## In8PAs7 [R3]
PET-OMat-S+D3(BJ) (machine-learned potential) results
cell volume per atom: 25.5 Å³/atom

## HfWO₅ [I4mm, tetragonal]
MACE-MPA-0 (machine-learned potential) results
cell volume per atom: 20.0 Å³/atom

## cubic NaTaO₃ [Pm-3m, cubic], under 16 GPa
MACE-MPA-0 (machine-learned potential) results
cell volume per atom: 11.7 Å³/atom
measured: NaTaO3 (Pm-3m) at ambient pressure: volume = 12.15 Å³/atom (diffraction)

## K2BrI [P4/mmm], +4.5% shear strain between [100] and [001]
GW (G0W0 from PBE) results
calculated smallest direct gap: 5.304 eV

## YKO₂ [P6₃/mmc, hexagonal], under 1.5 GPa
r2SCAN results
cell volume per atom: 18.4 Å³/atom

## YC₂ [P6/mmm, hexagonal], lattice fixed to that of YB₂
PBE results
remark: doubtful
mean Fermi velocity ⟨v_F⟩: 6.578 10⁵ m/s

## Fe₂PdCu [P3m1, trigonal]
PET-OMat-S (machine-learned potential) results
E_f: 0.09 eV atom⁻¹

## CsCl-type CsI
LDA results
cell volume per atom: 43.4 Å³/atom
measured: volume = 47.62 Å³/atom (diffraction)

## SbAlNP [P3m1]
PBEsol results
remark: without LO-TO splitting
highest optical phonon frequency at Γ: 596 cm-1

## Mo4Al2CN [P-3m1]
SevenNet-l3i5 (machine-learned potential) results
softest optical mode frequency at q = 0 (negative if unstable): 51.34 cm-1

## TaNbCN [C2, monoclinic]
LDA results
cell volume per atom: 10.8 Å³/atom

## YFe₅ [P6/mmm, hexagonal], ε_biax = -3% in the (0001) plane, all other strains zero
PBEsol results
magnetic moment: 1.39 μ_B/atom